## NbSbO4 in Pbcn, No. 60
r²SCAN+rVV10 results
calculated band gap: 2.04 eV
experimental value: NbSbO4 (Pna21): band gap 3.1 eV (powder, diffuse reflectance)

## MgGa2SiN4 in Pmn21
HSE06 results
calculated band gap: 4.50 eV